First-principles data

Formula & Symmetry & Case & Method & Remark & Volume [Å³/atom] & observed \\
\hline
Zr2VB4 & Immm & - & optB88-vdW & - & 11.1 & - \\
TaMoPt$_{2}$Al$_{4}$ & Pmmm, #47 & - & r2SCAN & - & 15.2 & - \\
RuPSe & P2$_{1}$/c, #14 & at 9 GPa & PBEsol & - & 15.3 & - \\
CuAu-ordered copper aluminium diselenide & - & +0.8% uniaxial strain along [110] & r2SCAN+D3(BJ) & - & 21.1 & unstrained CuAlSe2 (I-42d): volume = 21.54 Å³/atom (diffraction) \\
BaAg$_{2}$SiTe$_{3}$Se & Cm, #8 & - & BLYP & doubtful: it relaxed to a cell whose proportions differ from the given one's by over 8% & 34.8 & - \\
BeMgZn2S4 & P-42m & -1% biaxial strain in the (100) plane & MS1 & - & 18.9 & - \\
YIr$_{2}$Al$_{3}$ & P6/mmm, #191 & - & LDA & - & 16.5 & - \\
Ca$_{2}$H$_{2}$O$_{2}$ClBr & P3m1, #156 & - & PBEsol & - & 16.1 & - \\